Computed values

With DFT-PBEsol, we obtain for orthorhombic MgCdHF3 (Cmcm, #63) (remark: doubtful) a hole effective mass (harmonic mean over directions) of 2.278 m_0.
Calculations on rocksalt barium telluride (Fm-3m, #225) with DFT-PBEsol yield a static relative permittivity of 12.8.
Experimentally, unstrained Cs2O (R-3m) has a volume of 33.10 Å³/atom (diffraction). Calculations on anti-CdCl2-type cesium oxide (+1% biaxial strain parallel to (0001)) with PET-OMat-S (machine-learned potential) yield a volume of 37.2 Å³ per atom.
Calculations on orthorhombic ordered Ba0.5Sr0.5SnS3 (Imm2, #44) with BLYP yield a calculated electronic band gap of 0.00 eV.
Calculations on hexagonal Y4As2Te3 (P-6m2, #187) with PET-MAD-S 1.6+D3(BJ) (machine-learned potential) yield a wavenumber of the lowest-lying optical phonon at the Brillouin zone centre (negative if imaginary) of -55.29 1/cm.
With EAM (force field), we obtain for hcp silver (P63/mmc, #194) (remark: without LO-TO splitting) a top zone-centre optical mode of 172 1/cm.
When unstrained Ni2CuSn (Fm-3m) is measured, the volume is 13.05 Å³/atom (diffraction). With DFT-PBEsol, we obtain for rhombohedral Ni2CuSn (R3m, #160) (-1% biaxial strain parallel to (0001)) a volume of 12.7 Å³ per atom.
With DFT (LDA), we obtain for orthorhombic CoNiGeSi (Pmn21, #31) a crystallographic density Dx of 7.574 g/cc, a ⟨dNN⟩ of 2.263 Å, an a of 3.198 Å, a b-axis lattice constant of 5.209 Å, a cell length c of 5.747 Å and an average Co-site bond length (10 nearest neighbors) of 2.481 Å.
Calculations on Mn2PtGa (Pmmm) (+2% uniaxial strain along [010]) with TPSS yield a D(E) averaged from about 0.4 eV below to about 0.4 eV above EF of 0.733 states/eV per atom and a maximum atom-resolved spin moment of 3.173 μB.
With DFT-PBE, we obtain for CuAu-ordered Ga0.5Al0.5N (remark: without LO-TO splitting) a top zone-centre optical mode of 671 1/cm.
Calculations on monoclinic InGaO3 (Cm, #8) with PBE+D3 yield a CBM effective mass of 0.16 m_0.
When InN (P63mc) is measured, the volume is 15.39 Å³/atom (diffraction). With CHGNet 0.3.0 (machine-learned potential), we obtain for B1 indium nitride a volume of 13.2 Å³ per atom.
With rev-vdW-DF2, we obtain for orthorhombic ordered Sn0.5Ge0.5Te (Pmn21, #31) an a of 4.315 Å, a b-axis lattice constant of 11.95 Å, a cell length c of 4.649 Å, a crystallographic density Dx of 6.186 g/cc, a ⟨dNN⟩ of 2.887 Å and a distance from germanium to the closest atom in its first coordination shell of 2.783 Å.
Calculations on tetragonal ordered Ba0.5Sr0.5TiO3 (P4/mmm, #123) with DFT-PBE yield a volume of 12.7 Å³ per atom.
Calculations on cubic strontium zirconate (Pm-3m, #221) (in the SrTiO3 lattice) with DFT-PBEsol yield a calculated minimum direct band gap of 3.418 eV.
With SevenNet-0 (machine-learned potential), we obtain for Li2TaNbSe6 (R3) (remark: without LO-TO splitting) a top zone-centre optical mode of 220 1/cm.
With PET-MAD-S 1.6 (machine-learned potential), we obtain for orthorhombic Ti2PdAu (Pmm2, #25) (ε_[001] = +1.5%, uniaxial) a volume of 16.1 Å³ per atom.
Measurements on SrHg (Pm-3m) find a volume of 30.16 Å³/atom (diffraction). With DFT-r2SCAN, we obtain for cubic SrHg (Pm-3m, #221) a volume of 31.4 Å³ per atom.
When CaTiO3 (Pnma) is measured, the electronic permittivity is 6 (300 K). When CaTiO3 (perovskite, Pnma) is measured, the size of the birefringence is 0.017 (at 589 nm). When CaTiO3 (perovskite, orthorhombic, Pnma) is measured, the refractive index is 2.38 (at 589 nm). With DFT-PBE, we obtain for tetragonal calcium titanate (P4mm, #99) a wavenumber of the lowest-lying optical phonon at the Brillouin zone centre (negative if imaginary) of 139.5 1/cm, a direction-averaged optical dielectric constant of 4.816, a long-wavelength index of refraction (isotropic average) of 2.195 and a ne − no of -0.162.
Calculations on tetragonal WGeSi (I4mm, #107) (-3.6% [110] uniaxial strain, lateral dimensions fixed) with DFT-PBE yield a ⟨dNN⟩ of 2.597 Å, a distance from germanium to the closest atom in its first coordination shell of 2.629 Å and a maximum distance from Ge to its first-shell neighbors of 2.705 Å.
With DFT (LDA), we obtain for rock-salt SnAs (Fm-3m) a volume of 22.7 Å³ per atom.
Calculations on cubic Pb2AlBiO6 (Fm-3m, #225) (at a pressure of 4 GPa) with GLLB-SC (remark: doubtful: the differences between the cells may be largely numerical noise or rounding) yield a CBM effective mass of 0.30 m_0.
With PET-OMat-S (machine-learned potential), we obtain for GeBi2Se2Te2 (Imm2) an E_f of -0.14 eV per atom.
Calculations on rhombohedral ordered LiTa0.5Nb0.5O3 (R3, #146) (R3-ordered, unlike-pair fraction 77%) with DFT-PBE (remark: doubtful: it includes the strain energy of another functional's geometry) yield an energy measured from that of the R3 ordering with an unlike-pair fraction of 100% of 52.13 meV per atom.
With PET-OMat-S (machine-learned potential), we obtain for L12-ordered Fe3Pt a bulk modulus of 133 GPa.
Calculations on monoclinic ordered Ge0.5625Si0.4375 (Pm, #6) with DFT-PBEsol yield an a of 6.803 Å, a b-axis lattice constant of 3.937 Å, a cell length c of 12.90 Å, a crystallographic density Dx of 4.086 g/cc, a ⟨dNN⟩ of 2.390 Å and a β (conventional cell) of 90.02 deg.
Calculations on cubic ordered AlAs0.75P0.25 (P-43m, #215) with GFN1-xTB (tight binding) yield a bulk modulus of 69 GPa.
With DFT-PBEsol, we obtain for Li4AgInSn2 (R-3m) an E_f of -0.35 eV per atom.
With DFT-PBE, we obtain for orthorhombic ordered Zr0.5Hf0.5Si (Pmmn, #59) (in the ZrTiSi2 lattice) a D(E) averaged from about 0.2 eV below to about 0.2 eV above EF of 0.406 states/eV per atom.
In the lab, unstrained ZnS (F-43m) shows a highest zone-centre phonon of 276.9 cm⁻¹ (inelastic neutron scattering at room temperature). With DFT-PBE, we obtain for 4H-zinc sulfide (P63mc, #186) (+0.8% biaxial strain parallel to (0001)) (remark: without LO-TO splitting) a top zone-centre optical mode of 321 1/cm.
With DFT-PBEsol, we obtain for monoclinic CoIr2NiSi4 (Pm, #6) a D(E) averaged from about 0.2 eV below to about 0.2 eV above EF of 0.303 states/eV per atom.
In the lab, Ni2Si (P63/mmc) at ambient pressure shows a volume of 10.22 Å³/atom (diffraction). With MACE-MPA-0 (machine-learned potential), we obtain for θ-dinickel silicide (P63/mmc, #194) (at a pressure of 10 GPa) a volume of 10.5 Å³ per atom.